- In2AlP2Sb in P3m1: B1WC computed smallest direct gap 0.975 eV
- MnCo₄Fe in P6/mmm, no. 191, uniaxial strain ε = -1.2% along [0001]: PBEsol (remark: doubtful) mean transverse strain 0.131 %
- Ti3N4 in C2/m: HSE06 computed band gap 1.12 eV [observed: Ti3N4 (phase not stated): optical gap 0.93 eV]
- Zn2PN3 in Cmc21, +1% uniaxial strain along [100]: PBEsol lowest optical phonon at the zone centre (negative if imaginary) 127.4 cm⁻¹, mean electronic relative permittivity 5.467, long-wavelength refractive index (mean over directions) 2.338
- Al₅Ir₄Rh in P4/mmm, no. 123: r²SCAN density 12.51 g/cm³, mean distance to the nearest neighbour 2.583 Å, lattice constant a 2.990 Å, lattice constant c 14.96 Å, mean distance from the Ir site to its 8 nearest neighbours 2.594 Å
- montroydite (HgO) in Pnma: r²SCAN+D3(BJ) volume 16.3 Å³ per atom [observed: volume 16.07 Å³/atom (diffraction)]
- CaCuO2 in P4/mmm, +3% biaxial strain in the (100) plane: PBEsol density of states within about 0.2 eV of the Fermi level 0.179 states/eV per atom, mean Fermi velocity 6.630 10⁵ m/s, energy relative to the unstrained cell 13.17 meV/atom, mean in-plane stress, positive in tension 6.021 GPa
- Na₂RbBN₂ in I4/mmm, no. 139: rev-vdW-DF2 mean electron effective mass 0.40 electron masses
- Mn4HgSeTe4 in I-4: PBEsol+DMFT (remark: not the ground state) largest lasting moment of a d shell in the paramagnet 4.822 μB, largest instantaneous moment of a d shell 4.841 μB
- AlNi₇ in I4/mmm, no. 139, -1.5% biaxial strain parallel to (100): HSE06 computed band gap 0.00 eV
- Sc2AgSi2 in P4/mbm: PBEsol bulk modulus 109 GPa
- TiSi₂S₆ in P3̄1m, no. 162: HISS (remark: doubtful) computed smallest direct gap 1.457 eV
- Cd₃MgSeS₃ in Amm2, no. 38: BEEF-vdW volume 26.6 Å³ per atom
- ZnHgSeS in Cc, no. 9: r²SCAN formation energy -0.57 eV per atom
- ZnMgTlBO₃Br₂ in R3, no. 146: LDA+U hole mass (harmonic mean over directions) 2.079 m_e
- Cd₃HgSTe₃ in P3m1, no. 156: r²SCAN lowest optical phonon at the zone centre (negative if imaginary) 19.21 cm⁻¹
- AuAgK₂Cs₂Sb₂ in P1̄, no. 2: PBEsol longitudinal speed of sound in a polycrystal 2.394 km/s, transverse speed of sound in a polycrystal 1.284 km/s, elastic Debye temperature 129.1 K
- C₂BiO₃ in C2/m, no. 12, (100) biaxial strain, ε_∥ = -2.4%, ε_⊥ = 0: rVV10 (remark: without LO-TO splitting) highest zone-center phonon frequency 1765 cm⁻¹
- Ba2SF2 in P-3m1: PBEsol mean electron effective mass 0.78 electron masses
- InScN₂ in P2/m, no. 10: PBEsol bulk modulus 195 GPa
- SnSi₃CGe₃ in Pmm2, no. 25: PBEsol elastic Debye temperature 433.8 K
- HfTi2S6 in P-31m: PET-MAD-S 1.6+D3(BJ) (machine-learned potential) (remark: without LO-TO splitting) highest zone-center phonon frequency 373 cm⁻¹
- CaSiN₂ in I4̄2d, no. 122, at 15 gigapascals: r²SCAN volume 10.9 Å³ per atom [observed: CaSiN2 (Pbca) at ambient pressure: volume 12.11 Å³/atom (150 K, diffraction)]
- TiPtAl in P63/mmc, +1.2% uniaxial strain along [11-20]: PET-MAD-S 1.6 (machine-learned potential) volume 15.3 Å³ per atom